- BaMg2Si2 (space group I4/mmm), K substituting for Ba, 1 in 5: r²SCAN a 4.649 Å, length of lattice vector c 11.00 Å, ⟨d⟩ from the doped site to its 16 NNs 3.548 Å, per-atom volume change ΔV/V0 -0.333 %
- Al2Fe3W2 (space group R3m, No. 160): r²SCAN a 4.051 Å, length of lattice vector c 19.64 Å
- Nb8TaTi2 (space group C2/m, No. 12): r²SCAN a 13.50 Å, b-axis length 4.720 Å, length of lattice vector c 7.116 Å, density ρ 8.628 g cm⁻³, average nearest-neighbor distance ⟨dNN⟩ 2.770 Å, β (conventional cell) 120.0 degrees
- Zr3GeO8 (space group I-42m, No. 121): HSE06 a 5.000 Å, length of lattice vector c 10.45 Å; vs lab value: a = 5.005, c = 10.452 Å (diffraction)